Simulation summary

Task: estimate the LDA result for AlAuTiZn (space group Pmmm, no. 47).
Answer: formation energy -0.5 eV/atom

Q: What does HSE06 give for Fe₂PbRh₄Sn (space group Cmmm, no. 65)?
A: The magnetic moment is 1.1 μB/atom.

Q: What does PBEsol give for GaPd₂Sc₃ (space group P4/mmm, no. 123)?
A: The volume is 18 Å³/atom.

Q: What does PBEsol give for SnZnZr₆ (space group Pm-3, no. 200)?
A: The formation energy is -0.3 eV/atom.

Q: What does PBEsol give for CdMgO₂ (space group R3m, no. 160) (at 8 GPa) (remark: without LO-TO splitting)?
A: The highest zone-center phonon is 619 cm-1.

Q: What does r2SCAN give for AlSbTeZn (space group R3m, no. 160) (-1% uniaxial strain along [1-100])?
A: The mean transverse strain is 0.258 %.

Task: estimate the PET-MAD-S 1.6 (machine-learned potential) result for Ag₂Cl₄Pb (space group C2/m, no. 12) (remark: without LO-TO splitting).
Answer: highest zone-center phonon 224 cm-1

Task: estimate the HISS result for HgTe₂Zn (space group I-42d, no. 122) (at 3 GPa).
Answer: calculated smallest direct gap 1.586 eV

Task: estimate the PBEsol result for AsKZn (space group P4/nmm, no. 129) (remark: doubtful: the gap is so narrow that the bands may be crossed or inverted).
Answer: calculated band gap 0.0 eV

Task: estimate the HSE06 result for CrMoV₂ (space group F-43m, no. 216) (-1.5% biaxial strain in the (001) plane).
Answer: volume 13 Å³/atom

Task: estimate the HSE06 result for SrMg2In2 (space group I4/mmm).
Answer: lowest optical phonon at the zone centre (negative if imaginary) 53.51 cm⁻¹

Q: What does PBEsol give for MoPt2-type Ni₂V (-2.4% biaxial strain in the (001) plane) (remark: without LO-TO splitting)?
A: The highest zone-center phonon is 300 cm-1.

Q: What does BEEF-vdW give for NbRu₃Si₄ (space group R3, no. 146)?
A: The volume is 14 Å³/atom.

Task: estimate the GLLB-SC result for PbTe₃Zn₂ (space group Imm2, no. 44) (on the lattice of HgZn2Te3).
Answer: calculated smallest direct gap 2.106 eV

Task: estimate the PBEsol result for Nb2Ni (space group I4/mcm) (+2.4% biaxial strain in the (100) plane, other dimensions held).
Answer: density of states within about 0.2 eV of the Fermi level 1.222 states/eV per atom, energy relative to the unstrained cell 23.85 meV/atom and mean in-plane stress, positive in tension 9.873 GPa

Task: estimate the PBEsol result for AuScSe₂ (space group R3m, no. 160) (remark: doubtful: the gap is so narrow that the bands may be crossed or inverted).
Answer: calculated smallest direct gap 0.718 eV

Q: What does MACE-MPA-0 (machine-learned potential) give for CuFe (space group Cmmm, no. 65)?
A: The volume is 12 Å³/atom.

Q: What does PBEsol give for MoO₈V₂ (space group Cmm2, no. 35) (+1% biaxial strain in the (001) plane) (remark: doubtful)?
A: The mean electronic relative permittivity is 6.695 and the long-wavelength refractive index (mean over directions) is 2.587.

Task: estimate the HSE06 result for HfO₆Sr₂Zr (space group Pm, no. 6) (remark: doubtful).
Answer: hole mass (harmonic mean over directions) 3.160 m_e

Task: estimate the rVV10 result for galena (lead sulfide) (+3% uniaxial strain along [110]) (remark: without LO-TO splitting).
Answer: highest zone-center phonon 63 cm-1
Experimentally, unstrained PbS (Fm-3m) has a highest zone-centre phonon of 65 cm⁻¹ (at 300 K).

Q: What does PET-OMat-S (machine-learned potential) give for Au₂GaInSeTe₃ (space group P1, no. 1) (at 6 GPa)?
A: The volume is 26 Å³/atom.

Task: estimate the PET-MAD-S 1.6 (machine-learned potential) result for SnSr₄Te₅ (space group R-3m, no. 166).
Answer: volume 37 Å³/atom

Task: estimate the r2SCAN result for Ba₂CaEuMg₂ (space group I4/mmm, no. 139) (remark: not the ground state).
Answer: formation energy 0.0 eV/atom

Task: estimate the HSE06 result for HgMg₃Te₄ (space group P-43m, no. 215) (at 4 GPa) (remark: without LO-TO splitting).
Answer: highest zone-center phonon 297 cm-1

Q: What does r2SCAN give for HfRu₃Zr₂ (space group P4/mmm, no. 123)?
A: The resistivity times mean free path, ρλ (along c) is 21.13 10⁻¹⁶ Ω m².

Q: What does HSE06 give for Ba2As (space group I4/mmm)?
A: The density of states within about 0.2 eV of the Fermi level is 0.378 states/eV per atom.

Task: estimate the r2SCAN result for GaKSe₂ (space group I-42d, no. 122) (remark: without LO-TO splitting).
Answer: highest zone-center phonon 253 cm-1

Task: estimate the HSE06 result for γ-CuTi (space group P4/nmm, no. 129) (-1.2% biaxial strain in the (100) plane).
Answer: volume 14 Å³/atom
Measurements on unstrained CuTi (P4/nmm) find a volume of 14.22 Å³/atom (diffraction).

Q: What does r2SCAN give for CsKO₆Ta₂ (space group Fm-3m, no. 225)?
A: The volume is 13 Å³/atom.

Q: What does r2SCAN give for Mo₅V₃ (space group P4/mmm, no. 123) (-0.5% biaxial strain in the (001) plane)?
A: The strain normal to the (001) plane is 0.354 %.

Q: What does PET-OMAD-S (machine-learned potential) give for Mo₄W₅ (space group I4/mmm, no. 139) (-3% biaxial strain in the (100) plane)?
A: The lowest optical phonon at the zone centre (negative if imaginary) is 120.1 cm⁻¹.

Task: estimate the HSE06+D3(BJ) result for S₅Se₃W₄ (space group P3m1, no. 156).
Answer: volume 18 Å³/atom